PET-MAD-S 1.6 (machine-learned potential) run on cristobalite-type PNO [I212121], -1% biaxial strain in the (010) plane finished: V/N = 12.2 Å³/atom
SG4 run on LuNaKCsF6 [I-4] (remark: doubtful: the cell and its end members may not have kept one structure) finished: K2NaLuF6–Cs2NaLuF6 mixing energy (I4/m endmembers as reference) = 7.750 meV per atom
DFT-PBEsol run on CuSbS [Pnma] finished: lowest q = 0 optical phonon frequency ν_opt (minus sign if imaginary) = 24.06 cm⁻¹
SevenNet-0 (machine-learned potential) run on Ge2BiSbSe5 [Cm], +1% uniaxial strain along [100] finished: lowest q = 0 optical phonon frequency ν_opt (minus sign if imaginary) = -82.17 cm⁻¹
MACE-MPA-0 (machine-learned potential) run on WNi4 [I4/m] finished: lowest q = 0 optical phonon frequency ν_opt (minus sign if imaginary) = 132.1 cm⁻¹
DFT (r2SCAN) run on Sn2CdPb2S5 [R-3m], +1.5% biaxial strain in the (0001) plane, other dimensions held (remark: without LO-TO splitting) finished: highest optical phonon frequency at Γ = 234 cm⁻¹
DFT-PBEsol run on AlGaPSb [Pmc21] (remark: doubtful: the gap is so narrow that the bands may be inverted) finished: hole effective mass (harmonic mean over directions) = 0.187 m0
DFT (LDA) run on Mg4BrClI6 [Cm] finished: V/N = 30.4 Å³/atom
DFT (r2SCAN) run on In2BaO4 [Fd-3m] (remark: without LO-TO splitting) finished: highest optical phonon frequency at Γ = 598 cm⁻¹
DFT (r2SCAN) run on LiSn2I5 [C2], +2% uniaxial strain along [100] finished: average ε_∞ = 6.749, direction-averaged n(0) = 2.598
PET-OMat-S (machine-learned potential) run on gallium [R-3m], at 1 GPa (remark: without LO-TO splitting) finished: highest optical phonon frequency at Γ = 258 cm⁻¹; vs experiment: Ga (Cmce) at ambient pressure: highest zone-centre phonon 246 cm⁻¹ (Raman scattering)
hybrid DFT (HSE06) run on W2MgBaO8 [I-4m2] finished: lowest q = 0 optical phonon frequency ν_opt (minus sign if imaginary) = -179.6 cm⁻¹